- GeSi5 [Pmma]: Tersoff (force field) mean atomic volume 20.4 A^3/atom
- MoO9W2 [Cmmm], -1% uniaxial strain along [010]: HSE06@PBE calculated E_gap 1.87 eV
- rocksalt PbS: DFT (LDA) (remark: without LO-TO splitting) highest-frequency Γ mode without LO–TO splitting 97 cm^-1 [experiment: highest zone-centre phonon = 65.04 cm⁻¹ (300 K, zone-centre TO phonon)]
- HfO8TiZr2 [Pmm2]: DFT (PBE) E_f -3.24 eV per atom
- ScAlN2 [R-3m]: BLYP (remark: doubtful: it includes the strain energy of another functional's geometry) E_f -1.54 eV per atom
- N2WZr [P-6m2]: DFT (PBE) density 9.741 g/cm^3, mean NN distance 2.122 Å, lattice parameter a 3.675 Å, cell parameter along the c axis 4.418 Å, average distance from the Zr site to its 4 nearest neighbors 2.143 Å
- Ge2SeTe [Cm], +3.6% shear strain between [100] and [010]: HSE06@PBE (remark: doubtful: a label or description may not fit the structure that was computed) calculated E_gap 0.65 eV
- Mo2S3Se5W2 [Cm], +1% biaxial strain in the (100) plane: GFN1-xTB (tight binding) (remark: doubtful) reciprocal of the direction-averaged inverse hole effective mass 1.340 mₑ
- GeSi7Ti4 [C2], -2.4% uniaxial strain along [010]: DFT (LDA) density of states N(E) averaged over approximately E_F ± 0.4 eV 0.347 states/eV per atom
- AlBiO6Sr2 [Fm-3m], at 6 GPa: DFT (PBEsol) electron effective mass m* 0.20 mₑ
- SSb2SeTe, two-dimensional crystal, +4.5% biaxial strain in its plane: PBE+D3(BJ) (remark: doubtful) ionization potential (IP) 5.15 eV
- Na2Tl [P6/mmm]: PBE+SOC calculated E_gap 0.00 eV
- Al4SSe2Te [P3m1]: GW (G0W0@PBEsol) calculated minimum direct band gap 2.278 eV
- Ag2NbO6Ta [R3], +2% biaxial strain in the (0001) plane: rev-vdW-DF2 mean atomic volume 12.5 A^3/atom
- NiPd2PtSi4 [Pm]: DFT (PBE) shortest bond length from Si to its first coordination sphere 2.359 Å, d_max from Si to its first coordination shell 2.894 Å
- MgZnSe2 [R-3m], +1% uniaxial strain along [0001]: DFT (PBEsol) calculated minimum direct band gap 0.559 eV
- In [I4/mmm]: SCAN mean atomic volume 25.9 A^3/atom [experiment: volume = 26.02 Å³/atom (diffraction)]
- Be15Cr6Cu8 [Fm-3m]: DFT (PBE) mean atomic volume 9.7 A^3/atom
- Ag [Fm-3m]: DFT (PBEsol) bulk modulus B_0 119 GPa [experiment: bulk modulus = 103 GPa (isotropic)]
- BFeV [P-62m]: MACE-MPA-0 (machine-learned potential) (remark: without LO-TO splitting) highest-frequency Γ mode without LO–TO splitting 476 cm^-1
- CGe2O2, two-dimensional crystal, -3% biaxial strain in its plane: PBE+D3(BJ) energy relative to the unstrained structure 21.45 meV per atom, mean in-plane stress (σ_xx + σ_yy)/2 (negative in compression) -6.206 N/m
- GeVCSn [P3m1]: DFT (PBEsol) density 5.867 g/cm^3, mean NN distance 2.229 Å, lattice parameter a 3.452 Å, cell parameter along the c axis 13.95 Å
- AlAs2In4P3 [R3m]: GFN1-xTB (tight binding) mean atomic volume 25.6 A^3/atom
- tistarite (O3Ti2), +2% biaxial strain in the (0001) plane: GFN1-xTB (tight binding) density of states N(E) averaged over approximately E_F ± 0.2 eV 1.833 states/eV per atom, energy relative to the unstrained structure 6.378 meV per atom, average in-plane stress (σ_xx + σ_yy)/2 (tensile > 0) 5.104 GPa
- Sn2SeTe [R-3m], at 3 GPa: DFT (PBE) mean atomic volume 28.3 A^3/atom
- CInSnV [P3m1]: DFT (PBEsol) density of states N(E) averaged over approximately E_F ± 0.2 eV 0.679 states/eV per atom, near-E_F spin polarization 37.59 %, maximum spin magnetic moment on a single atom 0.529 μB
- Co2Mo [Fd-3m]: EAM (force field) wavenumber of the lowest-lying optical phonon at the Brillouin zone centre (negative if imaginary) 37.11 cm^-1
- Co5Pd [Amm2], -1.5% biaxial strain in the (001) plane: PET-OMat-S (machine-learned potential) mean atomic volume 11.5 A^3/atom
- Ge3Si4Sn3 [Imm2]: SevenNet-0 (machine-learned potential) polycrystalline shear modulus in the Voigt-Reuss-Hill approximation 18.59 GPa, VRH Young's modulus 50.32 GPa, VRH Poisson's ratio 0.353, theoretical Vickers hardness (H_v, empirical model) 2.807 GPa, polycrystalline longitudinal elastic wave velocity v_l 4.268 km/s, aggregate shear-wave velocity V_S 2.031 km/s
- Fe9Pd2Pt [P4/mmm]: MACE-MPA-0 (machine-learned potential) wavenumber of the lowest-lying optical phonon at the Brillouin zone centre (negative if imaginary) 70.38 cm^-1
- As3Ga4P [P-43m]: DFT (r2SCAN) E_f -0.47 eV per atom
- Na2TaNbO6 [R3]: DFT (PBEsol) bulk modulus B_0 84 GPa